C3H3F3LiNO3S (P21/c): calculated and measured properties

Volume
- calculated, r2SCAN+rVV10: 11.68 Å³/atom
- measured: 12.71 Å³/atom (173 K, diffraction)